Simulation summary

TaNb2Cr2Mo (Cmmm) by HSE06 hybrid DFT => lowest optical-branch frequency at the BZ center (negative for an imaginary mode) 77.25 cm-1
YIn2AlN4 (Pmm2) by DFT-LDA => calculated band gap 0.85 eV
ordered Cd0.25Hg0.5Zn0.25Te (R3m) by PBE0 => calculated lowest direct bandgap 1.161 eV
TaTiMo2Si4 (Pm) by LDA+SOC => near-Fermi-level density of states (DOS, window half-width ≈ 0.2 eV) 0.527 states/eV per atom
barium indium oxide (Ima2), +1% (001) biaxial strain by DFT (PBEsol) => lowest optical-branch frequency at the BZ center (negative for an imaginary mode) 78.98 cm-1
magnesium indium telluride (P-42m) by PBEsol+D3(BJ) => hole effective mass mh* harmonically averaged over directions 0.285 mₑ
Sr4ZnS5 (I4/mmm) by HSE06 hybrid DFT => cell volume per atom 25.6 Å3/atom
CrRu2Ga (Fm-3m) by r2SCAN meta-GGA => total magnetic moment per atom 0.32 Bohr magnetons per atom
Hf2NbIrO8 (Cmm2) by r2SCAN meta-GGA (remark: doubtful) => electron band mass 0.71 mₑ
SrTlB2O6 (R-3) by r2SCAN meta-GGA => cell volume per atom 13.0 Å3/atom
ordered Cd0.125Hg0.375Zn0.5S (P3m1) by DFT (PBEsol) (remark: without LO-TO splitting) => maximum zone-center phonon frequency (no LO-TO splitting) 332 cm-1
CuGaSeTe (I212121) by HSE06 hybrid DFT => calculated lowest direct bandgap 1.231 eV; vs observed: CuGaSeTe (I-42d): band gap = 1.5 eV (film, optical transmittance and reflectance)
CrMo3Ru2 (R-3m), -2.4% (11-20) biaxial strain by HSE06 hybrid DFT => calculated band gap 0.00 eV
Mg3Cu3S4Te2 (P3m1) by HSE06 hybrid DFT => cell volume per atom 22.7 Å3/atom
KAuTe (F-43m) by DFT (PBEsol) => lowest optical-branch frequency at the BZ center (negative for an imaginary mode) 33.94 cm-1
MgCdS2 (P3m1), -2% uniaxial strain along [1-100] by CHGNet 0.3.0+D3(BJ) (machine-learned potential) => strain energy 0.574 meV/atom, uniaxial stress (+ tensile, − compressive) -0.347 GPa
Cd2Hg4STe5 (P3m1), uniaxially strained by +1% along [1-100] by SOGGA => lowest optical-branch frequency at the BZ center (negative for an imaginary mode) 15.02 cm-1
HgPb3S2Se2 (Pmm2) by PET-OMat-S (machine-learned potential) => E_f -0.38 eV per atom
Li2ZnGeTe4 (I-42m) by MACE-MPA-0 (machine-learned potential) => lowest optical-branch frequency at the BZ center (negative for an imaginary mode) 46.34 cm-1
ordered Sn0.75Ge0.25O2 (P-4m2) by PET-OMat-S+D3(BJ) (machine-learned potential) => cell volume per atom 13.2 Å3/atom
BaYSb (P4/nmm) by HSE12s+SOC => calculated band gap 0.00 eV
TiIrAuCu (Pmmm) by DFT (PBEsol) => isotropic Poisson ratio (VRH) 0.360, polycrystalline P-wave velocity 4.584 km s⁻¹, polycrystalline transverse sound velocity 2.143 km s⁻¹, elastic-constant Debye temperature TD 296.1 K
Cs2Rb2BeP2 (R-3m) by DFT (PBEsol) => B0 16 GPa
In3GaN3Sb (Pmm2) by HSE06 hybrid DFT => B0 96 GPa
SrGa2SiN4 (I-42m) by r2SCAN meta-GGA => calculated band gap 1.61 eV
PtPdCoNi (Imma) by PET-OMat-S (machine-learned potential) => G_VRH 86.70 GPa, VRH Young's modulus 223.4 GPa, highest zone-center phonon frequency of the computed cell 250.5 cm-1, isotropic Poisson ratio (VRH) 0.288, polycrystalline P-wave velocity 4.719 km s⁻¹, polycrystalline transverse sound velocity 2.574 km s⁻¹
AlInGa4P4Sb2 (P1) by r²SCAN+SOC => cell volume per atom 23.8 Å3/atom
Sc3ZnGa2 (P4/mmm) by r2SCAN meta-GGA => near-Fermi-level density of states (DOS, window half-width ≈ 0.2 eV) 0.489 states/eV per atom, Drude plasma energy ħω_p averaged over directions 3.247 eV, ħω_p,ab 3.569 eV, c-axis unscreened plasma energy 2.483 eV, directionally averaged resistivity–mean free path product 21.06 10⁻¹⁶ Ω m², ρλ figure of merit for basal-plane transport 17.45 10⁻¹⁶ Ω m²
TiMnRhGe (F-43m), -0.8% (001) biaxial strain by HSE06 hybrid DFT => calculated band gap 1.00 eV
ordered Na0.5Cs0.5SrCl3 (R3) by DD-r²SCANH => calculated band gap 8.60 eV
TaC (P-62m), on the lattice of TaN by r2SCAN meta-GGA => lowest optical-branch frequency at the BZ center (negative for an imaginary mode) 93.37 cm-1
IrCoGe4 (P4/mmm) by r2SCAN meta-GGA => a-axis lattice constant 4.027 angstrom, c-axis lattice parameter 5.888 angstrom, mass density 9.419 g/cm³, mean nearest-neighbor separation 2.454 angstrom, average distance between Co and its 8 nearest neighbours 2.434 angstrom